DFT results

Q: What does CHGNet 0.3.0+D3(BJ) (machine-learned potential) give for C16H20S2 (P-1) (at 2 GPa)?
A: The mean atomic volume is 7.6 Å³ per atom.

Task: estimate the PET-MAD-S 1.6 (machine-learned potential) result for Ga6NP4As (P3m1) (at 7.5 GPa).
Answer: mean atomic volume 17.7 Å³ per atom

Task: estimate the LDA result for B2 TaRu (Pm-3m).
Answer: mean atomic volume 15.2 Å³ per atom
As measured, it has a volume of 16.19 Å³/atom (diffraction).

Task: estimate the r²SCAN result for Cd4TaNbO9 (P3c1).
Answer: mean atomic volume 13.1 Å³ per atom

Task: estimate the GGA-PBEsol result for Mn2S3 (R-3c) (at 3 GPa).
Answer: mean atomic volume 14.1 Å³ per atom

Q: What does PET-OMat-S (machine-learned potential) give for Ni2PdSn4 (R-3m)?
A: The mean atomic volume is 19.6 Å³ per atom.

Q: What does SevenNet-0 (machine-learned potential) give for CrAg5 (C2/m)?
A: The mean atomic volume is 17.9 Å³ per atom.

Task: estimate the PET-OMAD-S (machine-learned potential) result for Zr2WTi2C5 (R-3m).
Answer: mean atomic volume 11.0 Å³ per atom

Q: What does MACE-MPA-0 (machine-learned potential) give for Mo8Cr (I4/mmm)?
A: The mean atomic volume is 15.3 Å³ per atom.

Task: estimate the SevenNet-l3i5 (machine-learned potential) result for HfZrTi2O8 (Pm).
Answer: mean atomic volume 11.9 Å³ per atom

Task: estimate the GGA-PBEsol result for Li2HCl (R-3m) (+2% biaxial strain in the (0001) plane).
Answer: mean atomic volume 13.2 Å³ per atom

Task: estimate the HSE result for Pt3Ni3GeSi5 (P4mm).
Answer: mean atomic volume 13.2 Å³ per atom

Q: What does GGA-PBEsol give for SrCaIrAuIn4 (P1) (-1% biaxial strain in the (001) plane)?
A: The mean atomic volume is 23.1 Å³ per atom.

Q: What does GGA-PBEsol give for Mg4ZnS4Se (R3m)?
A: The mean atomic volume is 22.5 Å³ per atom.

Task: estimate the r²SCAN result for RbKNaP (P63mc).
Answer: mean atomic volume 32.2 Å³ per atom

Q: What does MACE-MPA-0 (machine-learned potential) give for Rb3NbTe4 (I-43m)?
A: The mean atomic volume is 44.5 Å³ per atom.

Task: estimate the r²SCAN+D3(BJ) result for C10H16N2O2 (P-1) (at 1 GPa).
Answer: mean atomic volume 7.5 Å³ per atom
In experiments on C10H16N2O2 (P-1) at ambient pressure, the volume is 8.25 Å³/atom (150 K, diffraction).

Task: estimate the r²SCAN result for TiNi4In3 (I4/mmm).
Answer: mean atomic volume 14.6 Å³ per atom

Task: estimate the r²SCAN-L result for Co2Pt (P-3m1) (+2% biaxial strain in the (0001) plane).
Answer: mean atomic volume 13.1 Å³ per atom

Q: What does rev-vdW-DF2 give for BiSnPS6 (R3) (+1.5% biaxial strain in the (0001) plane)?
A: The mean atomic volume is 22.1 Å³ per atom.

Q: What does HSE give for AuCdGa2 (Cmcm)?
A: The mean atomic volume is 19.2 Å³ per atom.

Task: estimate the PET-OMAD-S (machine-learned potential) result for WPt4 (I4/m).
Answer: mean atomic volume 15.0 Å³ per atom

Task: estimate the SevenNet-l3i5 (machine-learned potential) result for Sb2Te3 (R-3c) (+2% uniaxial strain along [1-100]).
Answer: mean atomic volume 38.2 Å³ per atom
Measurements on unstrained Sb2Te3 (R-3m) find a volume of 31.24 Å³/atom (diffraction).

Task: estimate the HSE result for MoMn2Al5 (I4/mmm) (-1.5% uniaxial strain along [100]) (remark: doubtful).
Answer: mean atomic volume 14.7 Å³ per atom

Task: estimate the PET-OMat-S (machine-learned potential) result for In6GaN7 (R3) (+2.4% uniaxial strain along [1-100]).
Answer: mean atomic volume 15.6 Å³ per atom

Task: estimate the PET-MAD-S 1.6 (machine-learned potential) result for Ba3SnHf2O9 (P4/mmm) (at 1.5 GPa).
Answer: mean atomic volume 14.3 Å³ per atom

Task: estimate the r²SCAN result for SnGeSeTe (Pmmm) (at 2 GPa).
Answer: mean atomic volume 26.2 Å³ per atom

Q: What does MS0 give for CuMo8 (I4/mmm) (+1% uniaxial strain along [110])?
A: The mean atomic volume is 15.2 Å³ per atom.

Q: What does r²SCAN give for Ti4AlSiC2 (P-6m2)?
A: The mean atomic volume is 13.4 Å³ per atom.

Task: estimate the rVV10 result for C6H4N2O (P21/c).
Answer: mean atomic volume 10.1 Å³ per atom
As measured, it has a volume of 10.66 Å³/atom (295 K, diffraction).

Q: What does SevenNet-l3i5 (machine-learned potential) give for Ru2VO6 (P42/mnm)?
A: The mean atomic volume is 10.7 Å³ per atom.

Q: What does SevenNet-0 (machine-learned potential) give for Hf3Mn2Pd (P4/mmm) (+2% biaxial strain in the (110) plane)?
A: The mean atomic volume is 16.8 Å³ per atom.